Computed values

According to r2SCAN+U, Sr2CaCrO6 in P21/c, monoclinic has a volume of 13.0 Å³ per atom.
At the r²SCAN level, Ti4BeGe5Sb2 in Amm2, orthorhombic shows a volume of 16.9 Å³ per atom.
At the r²SCAN level, La2GaAlN4 in Pbca, orthorhombic shows a volume of 14.5 Å³ per atom.
Experimentally, BaCu2Se2 (Pnma) has a volume of 21.75 Å³/atom (diffraction). At the HSE06+D3 level, BaCu2Se2 in Pnma shows a volume of 20.6 Å³ per atom.
At the r²SCAN level, MgNi10Pt17Ag8 in P-3m1, trigonal shows a volume of 14.6 Å³ per atom.
At the r²SCAN level, Ca4TiSnGe4F30 in R-3, rhombohedral shows a volume of 14.6 Å³ per atom.
According to r²SCAN, Sn3O2F2 in Cmc21, orthorhombic has a volume of 18.3 Å³ per atom.
According to r²SCAN, Ca3LaH9 in P-3m1, trigonal has a volume of 12.6 Å³ per atom.
At the r2SCAN+rVV10 level, BiAsO3 in Pnma, orthorhombic shows a volume of 15.4 Å³ per atom.
According to HSE, SrCeGd11Cu3O24 in P1, triclinic has a volume of 13.9 Å³ per atom.
At the r²SCAN level, Li2MgHfO4 in P2/c, monoclinic shows a volume of 9.9 Å³ per atom.
At the r²SCAN level, ScGaGe in Cmcm, orthorhombic shows a volume of 18.4 Å³ per atom.
According to r2SCAN+rVV10, Mg(BF4)2 in P-3m1, trigonal has a volume of 11.2 Å³ per atom.
At the r²SCAN level, ZnGeO3 in P3112, trigonal shows a volume of 10.4 Å³ per atom.
Experiment gives Ag2GeS3 (Cmc21) a volume of 22.06 Å³/atom (diffraction). According to r2SCAN+rVV10, Ag2GeS3 in P21/c, monoclinic has a volume of 22.4 Å³ per atom.
At the r²SCAN level, MgSc6C2O6 in Fm-3m, cubic shows a volume of 11.7 Å³ per atom.